Calculated properties

Compound	Symmetry	Method	Result	experimental value
orthorhombic VFeAs₂	Pmn2₁, orthorhombic	DFT (r2SCAN)	ΔH_f -0.35 eV per atom	-
triclinic SiO₂	P1, triclinic	DFT (r2SCAN)	mean atomic volume 14.8 Å³ per atom	SiO2 (P3221): volume = 12.55 Å³/atom (diffraction)